Calculations on Ni2AuPb in P4/mmm with OFR2 yield an atomic volume of 15.1 Å³ per atom.

Calculations on Ca2Sn4SeS5 in Cmmm with PBEsol yield an atomic volume of 23.9 Å³ per atom.

With HSE03, we obtain for ScAgGa in Imm2 an atomic volume of 18.8 Å³ per atom.

Calculations on Ta2MoN3 in R32 (-1% uniaxial strain along [0001]) with HSE06 yield an atomic volume of 10.4 Å³ per atom.

With MACE-MPA-0 (machine-learned potential), we obtain for Pd4InGaAl4 in C2/m an atomic volume of 17.1 Å³ per atom.

With PET-OMAD-S (machine-learned potential), we obtain for In3P2As in C222 an atomic volume of 26.3 Å³ per atom.

Calculations on SrCaAg3In in Cm with PBEsol yield an atomic volume of 24.4 Å³ per atom.

With mBEEF, we obtain for zirconium disilicide (ZrSi2) in P6/mmm an atomic volume of 16.2 Å³ per atom. Experimentally, ZrSi2 (Cmcm) has a volume of 16.71 Å³/atom (diffraction).

With PBEsol, we obtain for TiZn3 in P63/mmc an atomic volume of 14.2 Å³ per atom. Experiment gives TiZn3 (Pm-3m) a volume of 15.20 Å³/atom (diffraction).

Calculations on Y3InN in Pm-3m with MACE-MPA-0 (machine-learned potential) yield an atomic volume of 22.6 Å³ per atom.

Calculations on Ti3CuAl2 in Pm with PBEsol yield an atomic volume of 15.3 Å³ per atom.

Calculations on LaNi2Sn in R-3m with r2SCAN yield an atomic volume of 20.2 Å³ per atom.

Calculations on MgPt5P in P4/mmm with PBEsol yield an atomic volume of 15.0 Å³ per atom.

Calculations on NbMo4Si in Amm2 with HISS yield an atomic volume of 15.1 Å³ per atom.

With AM05, we obtain for YV2Ga2 in I4/mmm (at 10 GPa) an atomic volume of 15.8 Å³ per atom.

Calculations on CdSiP2 in I-42d (+1% biaxial strain in the (100) plane) with SevenNet-l3i5 (machine-learned potential) yield an atomic volume of 21.9 Å³ per atom.